First-principles data

C2H10N2OTe3W (P21/c, no. 14) / rVV10 / Voigt–Reuss–Hill shear modulus 7.28 GPa / VRH-averaged elastic modulus E 19.10 GPa / ν_VRH 0.312 / longitudinal wave velocity of the polycrystalline aggregate 2.607 km/s / transverse elastic wave velocity in the polycrystal 1.362 km/s
AsC2MgNb4 (P-6m2, no. 187), in the Nb4ZnC2As lattice / BEEF-vdW / N(E) within ~0.2 eV of E_F 0.340 states/eV per atom
HgTaNi2 (P4/mmm) / DFT-r2SCAN / N(E) within ~0.2 eV of E_F 0.397 states/eV per atom / mean Fermi velocity ⟨v_F⟩ 4.515 10⁵ m/s
C3H3N7O3 (P-1, no. 2), -0.8% isotropic strain within the (100) plane / rVV10 (remark: doubtful) / hole eff. mass (directional harmonic avg.) 3.633 m₀
AgO6OsTa (P312, no. 149), -2% isotropic strain within the (0001) plane / OFR2 / calculated band gap 0.00 eV
Br2Cl4SeTl2 (I4/mmm, no. 139), -1.5% isotropic strain within the (001) plane / TM / calculated E_g (direct) 2.508 eV
BiScSe3 (P-1, no. 2) / DFT-r2SCAN / electron effective mass m* 1.15 m₀
Ga2SSb2Se5 (Cm, no. 8), ε_[001] = -1.5%, uniaxial / r²SCAN+D3(BJ) / atomic volume 24.1 Å^3/atom
CaCrMnP2 (I-4m2) / DFT-r2SCAN (remark: doubtful: it relaxed to a cell whose proportions differ from the given one's by over 8%) / net magnetic moment μ 0.89 μ_B/atom
Ca5CrSe6 (C2/m, no. 12) / DFT-r2SCAN / net magnetic moment μ 0.33 μ_B/atom
FeCuAl (P4/nmm), spins up-down-up-down / DFT-r2SCAN / net magnetic moment μ 0.00 μ_B/atom
MoO6V2 (P-31m, no. 162) / DFT-PBEsol / N(E) within ~0.2 eV of E_F 0.466 states/eV per atom / spin polarization P close to the Fermi level 36.82 % / maximum local spin moment 1.287 Bohr magnetons
stannite CZGSe / DFT-HSE06 / calculated E_g (direct) 0.822 eV [experimental value: Cu2ZnGeSe4 (I-4): band gap 1.38 eV (powder, diffuse reflectance)]
Ba2S5Y2 (Ima2, no. 46) / DFT-HSE06 / calculated band gap 2.90 eV
N4Ti4V (I4/m, no. 87) / PBEsol+SOC / N(E) within ~0.2 eV of E_F 0.477 states/eV per atom
Mg2Pb3S3Se2 (Imm2, no. 44), at p = 2 GPa / DFT-HSE06 / calculated band gap 0.96 eV